r2SCAN meta-GGA gives monoclinic ordered Hf$_{0.5}$Zr$_{0.5}$O$_{2}$ (No. 6) a theoretical min. direct gap of 4.43 eV.
r²SCAN+rVV10 predicts that monoclinic CsAg$_{2}$PS$_{4}$ (No. 15) has a net spin moment of 0.00 μB/atom.
r2SCAN meta-GGA gives half-Heusler MgPtSb a r2SCAN resistivity of a square wire of width 8 nm at 300 K of 23.2 μΩ·cm.
r²SCAN with the coupling to phonons gives tetragonal Pd$_{2}$AgCd (No. 139) an electronic heat capacity coefficient γ$_{el}$ (r2SCAN functional) of 2.36 mJ/(mol K²).
r2SCAN meta-GGA gives cubic Sr$_{4}$Bi$_{3}$Te (No. 221) an E$_{form}$ of -1.04 eV atom⁻¹.
DFT (PBEsol) predicts that YPd2In (Fm-3m) (wavelength: 633, thickness: 10) has a minimum plasma energy over polarizations of 5.78 eV, a second-highest principal plasma energy divided by the highest of 1, a reflectance at 633 nm of 61 %, a quasi-static Q$_{LSPR}$ (−ε$_{1}$/ε$_{2}$) at 633 nm of 1.02, a CIELAB L* of 70 and a CIELAB red–green component of 18.
r2SCAN meta-GGA predicts that orthorhombic Mo$_{3}$CoB$_{3}$ (No. 63) has a net spin moment of 0.00 μB/atom.
isotropic Eliashberg theory in PBEsol gives tetragonal LaNiPb (No. 109) a T$_{c}$ (isotropic Migdal–Eliashberg) of 2.3 K.
HSE06 hybrid DFT predicts that tetragonal CsGa$_{3}$ (No. 119) has a theoretical E$_{g}$ of 0.47 eV.
r2SCAN meta-GGA gives orthorhombic BaF2 (Pnma) a volume per atom of 17.9 A^3/atom. As measured, BaF2 (Fm-3m) has a volume of 19.86 Å³/atom (diffraction).
at 0 K, r²SCAN predicts that trigonal CaBAsO$_{5}$ (No. 144) has a maximum r$_{ij}$^S of 0.71 pm/V, a clamped (n³r)_max of 3.7 pm/V and a largest clamped electro-optic figure of merit n³r/ε with ε along the field of 0.43 pm/V.
r2SCAN meta-GGA gives ZrSiSe (P4/nmm) a minimum over directions of the r2SCAN phonon-limited resistivity ρ at 300 K of 16.06 μΩ·cm, a resistivity anisotropy ρ$_{max}$/ρ$_{min}$ (r2SCAN) of 3.72, an electrical resistivity due to phonon scattering at 77 K, calculated with Ziman's formula and the r2SCAN functional of 2.11 μΩ·cm, a r2SCAN phonon-limited TCR at 300 K of 0.40 % per K, a r2SCAN Drude scattering time τ at 300 K of 55.1 fs and a r2SCAN plasma frequency of 2.05 eV.
DFT (PBE) predicts that CaAcRh4 (F-43m) has a crystallographic density D$_{x}$ of 9.78 g/cm3, an energy relative to competing phases of -6 meV per atom, an atomization energy per atom of 5.23 eV atom⁻¹ and a DOS(E$_{F}$) of 0.85 per eV per atom.
DD-r²SCANH gives rhombohedral CaTiO$_{3}$ (No. 161) a theoretical E$_{g}$ of 4.91 eV. When CaTiO3 (Pnma) is measured, the band gap is 3.2 eV (powder, 295 K, UV-vis absorption).
a calculation of effective masses (r²SCAN on HSE06's structure, without spin-orbit coupling) predicts that rhombohedral Tl$_{2}$Ca$_{2}$O$_{3}$ (No. 166) has a ⟨m$_{h}$*⟩ (r²SCAN) of 2.12 m_e, a DOS effective mass of electrons m$_{de}$ of 2.93 m_e, a minimum directional electron effective mass of 0.46 m_e, an energy separation to the next conduction band at the CBM of 0.39 eV, a density of states effective mass of holes m$_{dh}$ of 8.57 m_e and an effective hole mass m$_{h}$* along the direction of smallest mass of 1.73 m_e.
DD-r²SCANH with spin-orbit coupling gives Pt3Sn2Se6 (P3m1) a theoretical E$_{g}$ of 0.86 eV.
r2SCAN meta-GGA gives Ac2Hg2InGa5 (P-4m2) a crystallographic density D$_{x}$ of 9.34 g/cm3, an atomization energy per atom of 2.97 eV atom⁻¹ and a DOS(E$_{F}$) of 0.151 per eV per atom.
HSE06 hybrid DFT predicts that cubic CaScTcH$_{6}$ (No. 216) has a theoretical E$_{g}$ of 2.86 eV.
derived from G₀W₀@r²SCAN (with r²SCAN's spin-orbit coupling added) predicts that tetragonal MgGeP$_{2}$ (No. 115) has a theoretical absolute difference between the G0W0+SOC band gap and 1.7 eV of 0.44 eV.
r2SCAN meta-GGA gives tetragonal HfCuSiAs (No. 129) a current spin polarisation (positive for majority spin) of 0.0 %.
r²SCAN+rVV10, averaged at 300 K predicts that CdSb2S3Br2 (P-3m1) has a mean hole effective mass m$_{h}$* of 1.38 m_e.
r²SCAN+rVV10 gives orthorhombic NaSnCl$_{3}$ (No. 33) a volume per atom of 25.9 A^3/atom.
r²SCAN+rVV10 gives trigonal ordered Mg$_{3.5}$Hg$_{0.5}$Ta$_{2}$O$_{9}$ (No. 143) a volume per atom of 11.0 A^3/atom.
r²SCAN, averaged at 300 K gives monoclinic PbSnI$_{4}$ (No. 12) a mean hole effective mass m$_{h}$* of 1.02 m_e.
r²SCAN+rVV10, from the Fermi surface predicts that SrIn2 (P63/mmc) has an average Drude plasma frequency of 1.59 eV.
r2SCAN meta-GGA predicts that tetragonal Ca$_{4}$GeS$_{5}$ (No. 79) has a volume per atom of 22.8 A^3/atom.
r2SCAN meta-GGA predicts that rhombohedral Li$_{8}$ZrO$_{6}$ (No. 148) has a net spin moment of 0.00 μB/atom.
r²SCAN+rVV10 predicts that monoclinic Zn$_{2}$SeCl$_{2}$ (No. 5) has an E$_{form}$ of -1.17 eV atom⁻¹.
HSE06 hybrid DFT predicts that tetragonal BaLa$_{2}$S$_{4}$ (No. 122) has a theoretical min. direct gap of 3.05 eV.
r2SCAN meta-GGA predicts that tetragonal Ba$_{2}$Au$_{2}$Tl (No. 127) has a crystallographic density D$_{x}$ of 9.06 g/cm3, an energy relative to competing phases of 15 meV per atom, an atomization energy per atom of 3.30 eV atom⁻¹ and a DOS(E$_{F}$) of 0.63 per eV per atom.
r2SCAN meta-GGA gives hexagonal CsYO$_{2}$ (No. 194) a volume per atom of 18.5 A^3/atom.
HSE06 hybrid DFT predicts that tetragonal PbMgAu$_{2}$S$_{4}$ (No. 82) has a theoretical E$_{g}$ of 0.00 eV.